Simulation summary

FeSSe [Pmn2_1] by revTPSS => volume 14.8 Å³/atom
AlMoRu [I4mm] by PET-MAD-S 1.6 (machine-learned potential) => volume 14.2 Å³/atom
Ni5V [C2/m], uniaxial strain ε = +1.5% along [001] by r2SCAN+rVV10 => volume 10.7 Å³/atom
YbOCl [R-3m], at 2 GPa by r2SCAN+D3(BJ) => volume 17.5 Å³/atom
ordered HgSe0.75Te0.25 [Cm] by optB88-vdW => volume 32.6 Å³/atom
V5Ga [Cmmm] by DFT (LDA) => volume 12.7 Å³/atom
C2Nb3P2Ta [P3m1] by r2SCAN+SOC => volume 13.6 Å³/atom
B2CoPt [Amm2] by DFT-HSE06 => volume 9.1 Å³/atom
LaS2Te2Tl2Y [P2/m] by DFT-r2SCAN => volume 33.0 Å³/atom
Al3Rh2Ti [P4/mmm], (001) in-plane biaxial strain of -0.75% by r2SCAN+rVV10 => volume 14.0 Å³/atom
AlGaSc6Si4 [C2/m] by PET-OMAD-S (machine-learned potential) => volume 18.3 Å³/atom
AlF6Y [Fm-3m] by DFT-HSE06 => volume 15.7 Å³/atom
NaTlS2 [P-6m2] by DFT-r2SCAN => volume 27.4 Å³/atom
MgSe2Sr [R-3m] by DFT-r2SCAN => volume 25.4 Å³/atom
Rb2LiYBr6 elpasolite [Fm-3m] by DFT-PBEsol => volume 31.8 Å³/atom
BBa3O3P [P6_3/mmc] by r2SCAN+D3(BJ) => volume 22.1 Å³/atom; vs experiment: volume = 22.13 Å³/atom (diffraction)
As2SSe2 [C2/m] by r2SCAN+D3(BJ) => volume 22.0 Å³/atom
HgPb2S4Zn [P3m1] by HISS => volume 27.9 Å³/atom
S2Se4Zr3 [P-3m1], (0001) in-plane biaxial strain of +2% by SCAN+rVV10 => volume 25.5 Å³/atom
BNS2Y4 [P2/m] by DFT-HSE06 => volume 19.0 Å³/atom
CsKNa2Te2 [P4mm] by DFT-PBEsol => volume 37.0 Å³/atom
Ca2SiGeO6 [Fm-3m] by DFT-r2SCAN => volume 9.7 Å³/atom
CaMg3O2S2 [C2] by DFT-r2SCAN => volume 16.8 Å³/atom
IrRhTaZn [I-4m2], uniaxial strain ε = +1.5% along [001] by PET-OMat-S (machine-learned potential) => volume 15.0 Å³/atom